formula	symmetry	method	remark	result	measured
Mn3Al2Si3O12	Ia-3d	r²SCAN+U	-	unit cell dimension a 11.623 Å	a = 11.59 Å (garnet)
ErAG (erbium aluminum garnet)	-	BLYP	-	unit cell dimension a 12.140 Å	a = 11.962 Å (garnet)
hafnium indium carbide MAX phase	-	LDA	-	unit cell dimension a 3.262 Å; length of lattice vector c 14.553 Å	a = 3.31 Å (powder, X-ray diffraction)
BaFeF4	Cmc2_1, No. 36	r²SCAN0	-	unit cell dimension a 4.260 Å; lattice constant b 14.843 Å; length of lattice vector c 5.713 Å	a = 4.24 Å (on the paper's own axes)
cubic cesium lead chloride	Pm-3m, No. 221	r2SCAN	-	unit cell dimension a 5.673 Å	a = 5.605 Å (diffraction)
γ(H)-Bi2MoO6	-	PBEsol	-	unit cell dimension a 17.153 Å; lattice constant b 22.414 Å; length of lattice vector c 5.554 Å; crystallographic angle β 90.44 °	-
Heusler Pd2TiSn	-	r²SCANh	-	unit cell dimension a 6.402 Å	a = 6.335 Å (cubic MnCu2Al-type full Heusler, 300 K, powder XRD)
LaCu2	P6/mmm, No. 191	r2SCAN	-	unit cell dimension a 4.297 Å; length of lattice vector c 3.872 Å	a = 4.346, c = 3.82 Å (300 K, powder X-ray diffraction)
rhombohedral antimony triiodide	R-3, No. 148	BEEF-vdW	-	unit cell dimension a 7.779 Å; length of lattice vector c 22.387 Å	a = 7.466 Å (BiI3 type)
CsCl-type CsI	Pm-3m	vdW-DF2	-	unit cell dimension a 4.692 Å	a = 4.561 Å (CsCl type, 288 K)
ZnBr2 (zinc bromide)	I4_1/acd, No. 142	revPBE	it relaxed far from the starting structure	unit cell dimension a 13.780 Å; length of lattice vector c 21.687 Å	a = 11.434, c = 21.8 Å
zinc-blende indium phosphide	-	revTPSS	-	unit cell dimension a 5.909 Å	a = 5.868 Å (zinc blende, synchrotron powder XRD)
cotunnite (PbCl2)	Pnma	r²SCAN0	-	unit cell dimension a 7.672 Å; lattice constant b 4.545 Å; length of lattice vector c 9.177 Å	a = 7.605 Å (compiled crystal data, on the paper's own axes)
orthorhombic potassium cyanide	Pmmn, No. 59	r2SCAN	-	unit cell dimension a 4.208 Å; lattice constant b 6.079 Å; length of lattice vector c 5.283 Å	a = 4.2 Å (neutron diffraction, on the paper's own axes)
B2 TmCd	-	rVV10	-	unit cell dimension a 3.708 Å	a = 3.663 Å (CsCl type, 298 K)
antifluorite beryllium carbide	-	PBEsol	-	unit cell dimension a 4.311 Å	a = 4.343 Å (X-ray powder diffraction)
matlockite-type lead fluorobromide	-	SCAN	-	unit cell dimension a 4.163 Å; length of lattice vector c 7.713 Å	a = 4.188, c = 7.605 Å (tetragonal)
monoclinic Cu6Sn5	-	r²SCAN+D4	-	unit cell dimension a 10.935 Å; lattice constant b 7.242 Å; length of lattice vector c 9.786 Å; crystallographic angle β 98.59 °	a = 11.022, b = 7.282, c = 9.827 Å (on the paper's own axes)
YbB6 (ytterbium hexaboride)	Pm-3m, No. 221	HSE06	-	unit cell dimension a 4.131 Å	a = 4.13 Å (D2_1 (CaB6 type))
Li2In2SiS6	Cc, No. 9	B3LYP	-	unit cell dimension a 12.394 Å; lattice constant b 7.220 Å; length of lattice vector c 12.382 Å; crystallographic angle β 109.94 °	a = 12.074, b = 7.022, c = 12.08 Å (single crystal, 296 K, single-crystal diffraction, on the paper's own axes)
In(OH)3 (indium hydroxide)	R-3, No. 148	BLYP	-	unit cell dimension a 11.603 Å; length of lattice vector c 7.029 Å	-
body-centered cubic sodium	-	BEEF-vdW	-	unit cell dimension a 4.195 Å	a = 4.28 Å
KInS2	C2/c, No. 15	r²SCAN+rVV10	-	unit cell dimension a 10.991 Å; lattice constant b 10.990 Å; length of lattice vector c 14.999 Å; crystallographic angle β 101.72 °	-
Ag7PbP3S12	P2_1/c, No. 14	revPBE	it relaxed far from the starting structure	unit cell dimension a 11.152 Å; lattice constant b 10.381 Å; length of lattice vector c 22.632 Å; crystallographic angle β 120.11 °	-